Computed values

formula; symmetry; case; theory; result; expt.
Ba2InO6V; P4/mmm, no. 123; -; r²SCAN+rVV10; atomic volume 13.5 Å³/atom; -
MgZnO2; R-3m; +1% biaxial strain in the (0001) plane; GLLB-SC; calculated band gap Eg 4.53 eV; MgZnO2 (alloy, P63mc): band gap 4.5 eV (film)
CGeSi2; Cm, no. 8; -3.6% isotropic strain within the (010) plane; PBE; "a 11.10 angstrom; unit cell dimension b 3.534 angstrom; unit-cell edge length c 6.024 angstrom; mass per unit volume 4.013 g/cm^3; mean nearest-neighbour (NN) spacing 2.005 angstrom; minimum first-shell distance around C 1.879 angstrom"; -
MoO6W; I4/mmm, no. 139; -0.75% isotropic strain within the (100) plane; SevenNet-l3i5 (machine-learned potential); atomic volume 14.2 Å³/atom; -
Cu3Ni; C2/m, no. 12; +1.5% isotropic strain within the (001) plane; MACE-MPA-0 (machine-learned potential); "total energy per atom referenced to zero strain 2.629 meV/atom; average in-plane stress (tensile positive) 2.376 GPa"; -
AlLa2O6Ru; I4/m, no. 87; +1% isotropic strain within the (001) plane; PBE; "DOS near EF (about ±0.2 eV) 0.416 states/eV per atom; degree of spin polarisation around EF -89.80 %; largest local magnetic moment (spin contribution) 0.685 Bohr magnetons"; -
MnBi2O6; P42/mnm; -; PBE+U; largest local magnetic moment (spin contribution) 3.330 Bohr magnetons; -
Ba2F2Fe2OS2; I4/mmm, no. 139; -; PBEsol; "a 4.043 angstrom; unit-cell edge length c 19.07 angstrom; mass per unit volume 5.375 g/cm^3; mean nearest-neighbour (NN) spacing 2.401 angstrom"; a = 4.124, c = 19.088 Å
Bi5SbTe6; P3m1, no. 156; -0.75% isotropic strain within the (0001) plane; PBE+D3(BJ); atomic volume 33.0 Å³/atom; -
Ge5Si2Sn; Cm, no. 8; -; PBE; ΔEf 0.04 eV/atom; -
FeO6Pb2Ta; C2/m, no. 12; -; PBEsol; atomic volume 12.7 Å³/atom; -
Ba2O6RuV; P4/mmm, no. 123; -; PET-OMat-S (machine-learned potential); "shear modulus (VRH average) 88.42 GPa; Hill Young's modulus EH 223.1 GPa; C11 247.4 GPa; C12 111.9 GPa; C13 98.12 GPa; C33 296.0 GPa"; -
HfO8Ti3; C2/m, no. 12; +1.5% axial strain in the [010] direction; PBE; calculated lowest direct band-gap energy E_dir 1.895 eV; -
Se; Pm-3m; -; LDA (VWN); "DOS near EF (about ±0.2 eV) 0.482 states/eV per atom; average Fermi velocity 16.37 10⁵ m/s"; -
CdS6Si2Zn; R3, no. 146; -; GLLB-SC; average electron effective mass 0.64 m₀; -
MoTe2; -; two-dimensional crystal, biaxially strained in plane by +1.5%; PBE; "total energy per atom referenced to zero strain 5.045 meV/atom; average in-plane stress (tensile positive) 1.438 N/m"; -
Mg2Cd2SSeTe2; Pmm2; -1% biaxial strain in the (001) plane; HSE06@PBE; calculated lowest direct band-gap energy E_dir 1.845 eV; -
GeInSbS4; I-4m2; -; MACE-MPA-0 (machine-learned potential); ΔEf -0.23 eV/atom; -
Ga3InSSe3; P3m1, no. 156; +0.8% isotropic strain within the (0001) plane; PBE+D3(BJ); atomic volume 24.9 Å³/atom; -
CdHg2Te3; C2, no. 5; +0.75% axial strain in the [100] direction; PBE+D4; average electron effective mass 0.35 m₀; -
Si2Ta; I4/mmm, no. 139; -; MACE-MPA-0 (machine-learned potential); ΔEf -0.40 eV/atom; Si2Ta (P6222): formation enthalpy -28.466 kcal/mol, or -0.41147 eV/atom (298 K)
NbMoS3Se; P3m1; +1% uniaxial strain along [1-100]; GFN1-xTB (tight binding); atomic volume 17.4 Å³/atom; -
BaHfO6SnSr; Pmmm, no. 47; -1.6% axial strain in the [010] direction; HSE06@PBE; calculated lowest direct band-gap energy E_dir 5.478 eV; -
NbO6Pb2Zr; P4/mmm, no. 123; +3% uniaxial deformation along [001], cell otherwise fixed; PBEsol; "mean nearest-neighbour (NN) spacing 2.211 angstrom; minimum first-shell distance around O 2.038 angstrom; maximum distance from O to its first-shell neighbors 2.167 angstrom"; -